BN in P-6m2, neutral N vacancy (site 2 of 2), 36-atom cell / DFT-r2SCAN / net magnetic moment of the simulation cell (spin only) 1 Bohr magnetons / maximum site-projected spin moment 0.045 Bohr magnetons
C1 Hf1 N1 Nb1 in R3m / DFT-PBE / electronic DOS in a window of about ±0.2 eV centered on the Fermi energy 0.323 states/eV per atom / mean Fermi speed 6.772 10⁵ m/s
AuGaTe2 in R3m, (11-20) surface, 4.4 Å film / MACE-MPA-0 (machine-learned potential) / surface energy σ 0.1 J m-2
BiSbTe3 in Cm, sheet, 2 layers / PBE+D3(BJ) (remark: doubtful) / ionisation energy 4.3 eV
Al3 As3 B2 P2(112̄0) slab in R3m, 7.5 Å thick / DFT-PBEsol (remark: doubtful: it includes the strain energy of another functional's geometry) / surface energy σ 0.8 J m-2
InGa2PSb2 in I-4m2, (100) surface, 4.3 Å film / DFT-HSE06 / electron affinity (EA) 3.9 eV
Co3 Ni2 Si10 in P1̄ / DFT (LDA) / electronic DOS in a window of about ±0.4 eV centered on the Fermi energy 0.207 states/eV per atom
In1 Se1 in R3m, atomically thin sheet, 3 layers thick / PBE+D4 / theoretical VBM–CBM gap 0.8 eV; vs lab value: In1 Se1 (gamma, layered, R3m): optical gap 1.69 eV (few layers, 3 layers, 300 K, photoluminescence)